m-LaNbO4: theory against experiment

### Highest zone-center phonon (calculated without LO-TO splitting)
| source | value | notes |
|---|---|---|
| GGA-PBEsol | 783.2 cm⁻¹ | calculated |
| r²SCAN | 803 cm⁻¹ | calculated |
| HSEsol | 825 cm⁻¹ | calculated |
| PET-OMAD-S (machine-learned potential) | 760 cm⁻¹ | calculated |
| r²SCANh | 817 cm⁻¹ | calculated |
| experiment | 803 cm⁻¹ | at room temperature, by Raman spectroscopy, on a polycrystal |

### Static dielectric constant
| source | value | notes |
|---|---|---|
| HSEsol | 21.6 | calculated |
| r²SCAN+rVV10 | 23.1 | calculated |
| RPBE | 19.1 | calculated |
| r²SCAN+D3 | 23.5 | calculated |
| r²SCAN | 23.7 | calculated |
| r²SCAN0 | 22.8 | calculated |
| GGA-PBEsol | 23.9 | calculated |
| DFT-LDA | 21.4 | calculated |
| revPBE | 18.7 | calculated |
| PBE0 | 23.8 | calculated |
| GGA-PBE | 17.9 | calculated |
| r²SCANh | 23.4 | calculated |
| HSE | 16.1 | calculated |
| BLYP | 17.6 | calculated |
| experiment | 19.3 | ceramic, microwave frequency |
| experiment | 20 | ceramic, at microwave frequency |

### Thermal expansion at 300 K
| source | value | notes |
|---|---|---|
| PBEsol, quasi-harmonic to first order | 12.5 10⁻⁶/K | calculated |
| GGA-PBEsol | 10.86 10⁻⁶/K | calculated |
| PET-OMAD-S (machine-learned potential) | 6.995 10⁻⁶/K | calculated |
| experiment | 16 10⁻⁶/K | polycrystal, 100% dense, 323 to 773 K, dilatometry |
| experiment | 15.3 10⁻⁶/K | fergusonite, 298 to 773 K, undoped, on cooling in moist Ar, dilatometry |
| experiment | 17.3 10⁻⁶/K | fergusonite, 298 to 773 K, undoped, from unit cell expansion, HT-XRD |